DFT results

formula & symmetry & case & theory & remark & result & observed \\
\hline
spinel ZnCr2S4 & Fd-3m & - & PBE0 & the highest polar mode's & transverse optical phonon frequency at the Γ point 384 cm⁻¹ & - \\
xenotime YPO4 & I41/amd & - & PBE+D3 & - & a-axis lattice constant 6.910 Å; cell length c 6.040 Å & a = 6.878, c = 6.036 Å (xenotime) \\
berndtite (SnS$_2$) & P$\bar{3}$m1 & - & r2SCAN & - & maximum phonon frequency at Γ with the non-analytical term correction 357 cm⁻¹ & - \\
layered LiCoO2 & R-3m & - & RPBE & - & bulk modulus K 136 GPa & bulk modulus = 149 GPa \\
half-Heusler TiNiSb & - & - & PBE+D3 & - & Ti spin moment 0.00 μ_B & - \\
Cr5Si3 & I4/mcm & - & rVV10 & - & V/N 11.9 Å³/atom & volume = 12.18 Å³/atom (diffraction) \\
hexagonal YAlO$_3$ & - & single point on the r2SCAN geometry & G0W0@PBE & - & calculated electronic band gap 5.87 eV & - \\
NaMnF3 & Pnma & - & rev-vdW-DF2 & - & calculated electronic band gap 2.24 eV & - \\